Computed values

compound & space group & case & method & remark & result & observed \\
\hline
VReSe2S2 & - & ultrathin sheet, uniaxial ΔL/L0 = +1% along the in-plane direction orthogonal to a shortest lattice vector & GGA-PBEsol & doubtful & ionization energy 5.41 eV & - \\
In2AlSb3 & I-4m2 & - & DFT-LDA & - & volume 31.4 Å³/atom & - \\
In4Ga2P3As3 & Cm & - & GGA-PBE & - & mean electron effective mass 0.04 m_e & - \\
VHfCN & I-4m2 & in the unit cell of TiHfCN & rev-vdW-DF2 & - & density of states within about 0.2 eV of the Fermi level 0.465 states/eV per atom & - \\
tetragonal PtS & - & (001)-plane biaxial strain: -0.75% & GGA-PBEsol & - & lattice constant a 3.449 Å; lattice constant c 6.106 Å; density 10.38 g/cm³; mean distance to the nearest neighbour 2.303 Å; shortest distance from Pt to its first shell of neighbours 2.303 Å; longest distance from Pt to its first shell of neighbours 2.303 Å & unstrained PtS (P42/mmc): a = 3.47, c = 6.11 Å (X-ray powder diffraction); unstrained PtS (cooperite, tetragonal, P42/mmc): density = 10.04 g/cm³ \\
ordered W0.5Mo0.5S2 & - & ultrathin sheet, uniaxial ΔL/L0 = +0.75% along the in-plane direction orthogonal to a shortest lattice vector & HSE & - & calculated band gap 2.16 eV & - \\
ZnGeN2 & R3m & - & GGA-PBEsol & without LO-TO splitting & highest zone-center phonon frequency 766 cm-1 & ZnGeN2 (Pna21): highest zone-centre phonon = 785.9 cm⁻¹ (single crystal, polarized micro-Raman) \\
Cd3ZnSe2Te2 & P3m1 & - & GGA-PBE & doubtful: the gap is so narrow that the bands may be inverted & mean electron effective mass 0.05 m_e & - \\
TiSiC2 & P3m1 & - & PET-OMat-S (machine-learned potential) & - & bulk modulus 174 GPa & - \\
PbMg2SeTe2 & Cm & - & optB86b-vdW+U & - & calculated band gap 1.20 eV & - \\
TaMnRuAl & F-43m & -1.5% biaxial strain in (001), no Poisson relaxation & GGA-PBE & - & net magnetic moment 0.24 μB/atom & - \\
rocksalt HfC & - & (001)-plane biaxial strain: -1% & SevenNet-0 (machine-learned potential) & - & energy relative to the unstrained cell 4.933 meV/atom; mean in-plane stress, positive in tension -6.450 GPa & - \\
BiMn2VO7 & Cm & - & WC & doubtful: it includes the strain energy of another functional's geometry & formation energy -1.71 eV/atom & - \\
GdO & R3m & - & GGA-PBE & - & lattice constant a 3.805 Å; lattice constant c 9.334 Å; density 7.374 g/cm³; mean distance to the nearest neighbour 2.328 Å & - \\
TiSi & Cmmm & (001)-plane biaxial strain: +0.75% & GGA-PBEsol & - & volume 14.2 Å³/atom & - \\
BiSb3SeTe5 & R3m & uniaxial strain ∥ [1-100]: +1.5% & PBE+D3(BJ) & - & mean transverse strain -0.503 % & - \\